Simulation summary

Q: What does PET-MAD-S 1.6 (machine-learned potential) give for WMo3N4 (Fmm2) (+1.6% uniaxial strain along [010])?
A: The volume is 10.2 Å³ per atom.

Task: estimate the DFT (PBE) result for KNaVNbO6 (Pmmm).
Answer: lowest optical phonon at the zone centre (negative if imaginary) -567.6 cm⁻¹

Q: What does DFT (PBEsol) give for ZrGePbO6 (P2)?
A: The formation energy is -1.79 eV per atom.

Q: What does EAM (force field) give for cubic titanium (Ti) (#225)?
A: The volume is 17.9 Å³ per atom.
Measurements on Ti (P63/mmc) find a volume of 17.66 Å³/atom (diffraction).

Q: What does DFT (PBEsol) give for orthorhombic Au₂InSb₃ (#44)?
A: The density of states within about 0.2 eV of the Fermi level is 0.437 states/eV per atom.

Task: estimate the MACE-MPA-0 (machine-learned potential) result for tetragonal HfBa₂Te₄ (#139).
Answer: bulk modulus 39 GPa

Q: What does rSCAN give for orthorhombic CaSrPI (#25) (remark: doubtful: it includes the strain energy of another functional's geometry)?
A: The formation energy is -1.35 eV per atom.

Task: estimate the PBE+U result for triclinic V₅SrBa₄O₁₅ (#1).
Answer: largest spin moment on one atom 1.780 μB

Task: estimate the DFT (PBE) result for trigonal VMnAs₂ (#164).
Answer: density of states within about 0.2 eV of the Fermi level 0.749 states/eV per atom, mean Fermi velocity 2.568 10⁵ m/s, spin polarisation near the Fermi level -16.02 % and largest spin moment on one atom 2.769 μB

Task: estimate the DFT (PBEsol) result for a sheet of ZnSnCl6 (on the lattice of ZnGeCl6) (remark: without LO-TO splitting).
Answer: highest zone-center phonon frequency 335 cm⁻¹

Task: estimate the DFT (PBEsol) result for rhombohedral lead zirconate titanate 50/50 (Pb₂ZrTiO₆) (#160).
Answer: lowest optical phonon at the zone centre (negative if imaginary) -67.25 cm⁻¹

Task: estimate the SevenNet-0 (machine-learned potential) result for trigonal ZnCu₅O₆ (#164).
Answer: volume 9.7 Å³ per atom